1. CaGa2O4 (P212121): DFT (PBEsol) V/N 11.5 Å³ per atom; vs lab value: CaGa2O4 (P21/c): volume = 13.29 Å³/atom (diffraction)
2. MoO2 (Pbcn): DFT (PBEsol) V/N 10.7 Å³ per atom; vs lab value: MoO2 (P21/c): volume = 10.83 Å³/atom (diffraction)
3. Hf6N6O6W (R-3): DFT (r2SCAN) V/N 11.7 Å³ per atom
4. BS (R-3m): rev-vdW-DF2 V/N 13.7 Å³ per atom
5. CuTaTe6W2 (Cmc21): DFT (r2SCAN) V/N 24.9 Å³ per atom
6. Ti2PTe2 (R-3m): r2SCAN+rVV10 V/N 22.1 Å³ per atom
7. Al5La2Zn3 (P4mm): DFT (PBEsol) V/N 19.5 Å³ per atom
8. PtSiTi (F-43m): r2SCANh V/N 16.7 Å³ per atom